{"compound": "ZrMnAg₂Se₄", "space_group": "#42", "method": "DFT (PBEsol)", "density ρ [g/cm^3]": 5.470, "avg. NN distance rNN [angstrom]": 2.520, "lattice parameter a [angstrom]": 8.326, "length of lattice vector b [angstrom]": 8.337, "c-axis lattice parameter [angstrom]": 11.86, "⟨d⟩ from the Ag site to its 4 NNs [angstrom]": 2.602}
{"compound": "In₃SbTe₂", "space_group": "#71", "method": "DFT (r2SCAN)", "density ρ [g/cm^3]": 6.798, "avg. NN distance rNN [angstrom]": 3.047, "lattice parameter a [angstrom]": 4.376, "length of lattice vector b [angstrom]": 6.144, "c-axis lattice parameter [angstrom]": 13.11, "⟨d⟩ from the In site to its 6 NNs [angstrom]": 3.087}
{"compound": "ordered In₀.₇₅Ga₀.₂₅Se", "space_group": "#63", "method": "hybrid DFT (HSE06)", "density ρ [g/cm^3]": 5.251, "avg. NN distance rNN [angstrom]": 2.624, "lattice parameter a [angstrom]": 12.07, "length of lattice vector b [angstrom]": 6.573, "c-axis lattice parameter [angstrom]": 11.64, "⟨d⟩ from the Se site to its 2 NNs [angstrom]": 2.520}
{"compound": "NbAg₃SeTe₃", "space_group": "#160", "method": "DFT (r2SCAN)", "density ρ [g/cm^3]": 5.654, "avg. NN distance rNN [angstrom]": 2.617, "lattice parameter a [angstrom]": 8.867, "c-axis lattice parameter [angstrom]": 11.37, "⟨d⟩ from the Ag site to its 6 NNs [angstrom]": 2.878}
{"compound": "Ba₂CN₂Cl₂", "space_group": "#12", "method": "DFT (r2SCAN)", "density ρ [g/cm^3]": 3.669, "avg. NN distance rNN [angstrom]": 2.225, "lattice parameter a [angstrom]": 10.02, "length of lattice vector b [angstrom]": 4.589, "c-axis lattice parameter [angstrom]": 7.647, "β angle of the conventional unit cell [°]": 97.14}
{"compound": "K2InGaH4", "space_group": "Amm2", "method": "hybrid DFT (HSE06)", "density ρ [g/cm^3]": 2.720, "lattice parameter a [angstrom]": 4.758, "length of lattice vector b [angstrom]": 5.522, "c-axis lattice parameter [angstrom]": 12.39, "mean In–neighbor distance (2 nearest neighbors) [angstrom]": 1.834}
{"compound": "NaInSe2", "space_group": "C2", "method": "DFT (r2SCAN)", "density ρ [g/cm^3]": 4.639, "avg. NN distance rNN [angstrom]": 2.694, "lattice parameter a [angstrom]": 6.601, "length of lattice vector b [angstrom]": 4.667, "c-axis lattice parameter [angstrom]": 7.021, "β angle of the conventional unit cell [°]": 101.8}
{"compound": "NbLiF₆", "space_group": "#225", "method": "hybrid DFT (HSE06)", "density ρ [g/cm^3]": 2.939, "avg. NN distance rNN [angstrom]": 1.911, "lattice parameter a [angstrom]": 7.847, "⟨d⟩ from the Li site to its 6 NNs [angstrom]": 2.029}
{"compound": "Ag₂SrSe₂", "space_group": "#139", "method": "hybrid DFT (HSE06)", "density ρ [g/cm^3]": 6.453, "avg. NN distance rNN [angstrom]": 2.893, "lattice parameter a [angstrom]": 4.092, "c-axis lattice parameter [angstrom]": 14.18, "⟨d⟩ from the Se site to its 4 NNs [angstrom]": 2.783}
{"compound": "CuCaC₂", "space_group": "#38", "method": "DFT (r2SCAN)", "density ρ [g/cm^3]": 4.054, "avg. NN distance rNN [angstrom]": 1.821, "lattice parameter a [angstrom]": 3.735, "length of lattice vector b [angstrom]": 4.590, "c-axis lattice parameter [angstrom]": 6.098, "⟨d⟩ from the Cu site to its 4 NNs [angstrom]": 2.018}
{"compound": "OsNaF₆", "space_group": "#148", "method": "hybrid DFT (HSE06)", "density ρ [g/cm^3]": 4.785, "avg. NN distance rNN [angstrom]": 1.990, "lattice parameter a [angstrom]": 7.357, "c-axis lattice parameter [angstrom]": 7.268, "⟨d⟩ from the Na site to its 12 NNs [angstrom]": 2.847, "experiment": "a = 5.37, c = 14.7 Å (powder XRD)"}
{"compound": "PdMoZr₂", "space_group": "#225", "method": "DFT (r2SCAN)", "density ρ [g/cm^3]": 8.714, "avg. NN distance rNN [angstrom]": 2.877, "lattice parameter a [angstrom]": 6.644, "⟨d⟩ from the Zr site to its 8 NNs [angstrom]": 2.877}
{"compound": "Ti3Cu", "space_group": "Fm-3m", "method": "DFT (r2SCAN)", "remark": "doubtful: the cells may be in different spin or electronic states, so their differences needn't come from the stated change", "density ρ [g/cm^3]": 5.339, "avg. NN distance rNN [angstrom]": 2.756, "lattice parameter a [angstrom]": 6.364, "⟨d⟩ from the Cu site to its 8 NNs [angstrom]": 2.756}
{"compound": "AlIn₂Hf", "space_group": "#119", "method": "DFT (r2SCAN)", "density ρ [g/cm^3]": 8.852, "avg. NN distance rNN [angstrom]": 2.936, "lattice parameter a [angstrom]": 4.152, "c-axis lattice parameter [angstrom]": 9.469, "⟨d⟩ from the Hf site to its 12 NNs [angstrom]": 3.078}
{"compound": "ordered Hf₀.₅Ti₀.₅SiS₄", "space_group": "#119", "method": "DFT (r2SCAN)", "density ρ [g/cm^3]": 3.703, "avg. NN distance rNN [angstrom]": 2.194, "lattice parameter a [angstrom]": 8.118, "c-axis lattice parameter [angstrom]": 7.337, "mean Hf–neighbor distance (8 nearest neighbors) [angstrom]": 2.634, "mean Ti–neighbor distance (8 nearest neighbors) [angstrom]": 2.587}
{"compound": "Ca₂O₂BrCl₂", "space_group": "#12", "method": "DFT (r2SCAN)", "density ρ [g/cm^3]": 2.893, "avg. NN distance rNN [angstrom]": 2.281, "lattice parameter a [angstrom]": 12.84, "length of lattice vector b [angstrom]": 4.309, "c-axis lattice parameter [angstrom]": 5.462, "β angle of the conventional unit cell [°]": 92.39}
{"compound": "ordered Mg₀.₆Zn₀.₄S", "space_group": "#166", "method": "hybrid DFT (HSE06)", "density ρ [g/cm^3]": 3.541, "avg. NN distance rNN [angstrom]": 2.565, "lattice parameter a [angstrom]": 3.644, "c-axis lattice parameter [angstrom]": 44.53, "⟨d⟩ from the S site to its 6 NNs [angstrom]": 2.575}
{"compound": "GaIn₄N₂Sb₃", "space_group": "#160", "method": "DFT (r2SCAN)", "density ρ [g/cm^3]": 6.069, "avg. NN distance rNN [angstrom]": 2.379, "lattice parameter a [angstrom]": 4.080, "c-axis lattice parameter [angstrom]": 52.52, "Ga-site bond distance averaged over the first neighbor shell [angstrom]": 1.930}
{"compound": "ordered In₀.₂₅Ga₀.₇₅Sb", "space_group": "#115", "method": "DFT (r2SCAN)", "density ρ [g/cm^3]": 5.546, "avg. NN distance rNN [angstrom]": 2.685, "lattice parameter a [angstrom]": 4.410, "c-axis lattice parameter [angstrom]": 12.49, "⟨d⟩ from the Sb site to its 4 NNs [angstrom]": 2.703}
{"compound": "ceria (CeO₂)", "system": "-1.6% biaxial strain in the (001) plane", "method": "DFT (PBEsol)", "density ρ [g/cm^3]": 7.402, "avg. NN distance rNN [angstrom]": 2.324, "smallest first-neighbour distance of oxygen [angstrom]": 2.324, "longest O–X distance (X = first-shell neighbor) [angstrom]": 2.324, "strain along the (001) plane normal [%]": 1.030, "experiment": "unstrained CeO2 (fluorite, Fm-3m): density = 7.216 g/cm³ (299 K, X-ray density)"}
{"compound": "ordered VOI₀.₅Br₁.₅", "space_group": "#1", "method": "r2SCAN+rVV10", "density ρ [g/cm^3]": 4.642, "avg. NN distance rNN [angstrom]": 2.109, "lattice parameter a [angstrom]": 3.732, "length of lattice vector b [angstrom]": 7.010, "c-axis lattice parameter [angstrom]": 7.370, "⟨d⟩ from the V site to its 2 NNs [angstrom]": 1.866}
{"compound": "Li4OBrI", "space_group": "I4mm", "method": "hybrid DFT (HSE06)", "density ρ [g/cm^3]": 3.473, "avg. NN distance rNN [angstrom]": 2.171, "lattice parameter a [angstrom]": 3.974, "c-axis lattice parameter [angstrom]": 15.17, "Li-site bond distance averaged over the first neighbor shell [angstrom]": 1.943}
{"compound": "Al₄TeSeS₂Br₄", "space_group": "#1", "method": "HSE06+D3", "density ρ [g/cm^3]": 3.192, "avg. NN distance rNN [angstrom]": 2.303, "lattice parameter a [angstrom]": 7.689, "length of lattice vector b [angstrom]": 7.602, "c-axis lattice parameter [angstrom]": 8.057, "mean Se–neighbor distance (3 nearest neighbors) [angstrom]": 2.447}
{"compound": "SnCuAgTi", "space_group": "#216", "method": "DFT (r2SCAN)", "density ρ [g/cm^3]": 8.352, "avg. NN distance rNN [angstrom]": 2.795, "lattice parameter a [angstrom]": 6.454, "⟨d⟩ from the Ag site to its 8 NNs [angstrom]": 2.795}